LDA predicts that rock-salt NTi (Fm-3m) has a modulus of elasticity in shear (isotropic) of 214 GPa, an orientation-averaged Young's modulus of 525 GPa, an isotropic Poisson's ratio of 0.228, a second-order elastic constant C11 of 696 GPa, a second-order elastic constant C12 of 135 GPa and a second-order elastic constant C13 of 135 GPa. Measurements on NTi (Fm-3m) find a shear modulus of 173 GPa (Brillouin scattering), a Young's modulus of 350 GPa, a Poisson's ratio of 0.25, a C11 of 625 GPa (cubic) and a C12 of 165 GPa (cubic). r2SCAN+D3 gives triclinic CuWO4 (P-1) a modulus of elasticity in shear (isotropic) of 60.3 GPa, an orientation-averaged Young's modulus of 156 GPa, an isotropic Poisson's ratio of 0.296, a second-order elastic constant C11 of 202 GPa, a second-order elastic constant C12 of 114 GPa and a second-order elastic constant C13 of 112 GPa. optB88-vdW gives MAX-phase AlNTi2 a modulus of elasticity in shear (isotropic) of 116 GPa, an orientation-averaged Young's modulus of 280 GPa, an isotropic Poisson's ratio of 0.201, a second-order elastic constant C11 of 307 GPa, a second-order elastic constant C12 of 68.6 GPa and a second-order elastic constant C13 of 92.3 GPa. When it is measured, the shear modulus is 120 GPa (speed of sound), the Young's modulus is 285 GPa (211 MAX phase) and the Poisson's ratio is 0.18 (MAX phase, hexagonal). vdW-DF2 predicts that 211 MAX phase AlCV2 has a modulus of elasticity in shear (isotropic) of 115 GPa, an orientation-averaged Young's modulus of 276 GPa, an isotropic Poisson's ratio of 0.201, a second-order elastic constant C11 of 289 GPa, a second-order elastic constant C12 of 64.0 GPa and a second-order elastic constant C13 of 97.4 GPa. Experimentally, AlCV2 (P63/mmc) has a shear modulus of 116 GPa (polycrystal, ultrasonic speeds of sound), a Young's modulus of 277 GPa (polycrystal, sound velocity) and a Poisson's ratio of 0.2 (211 MAX phase).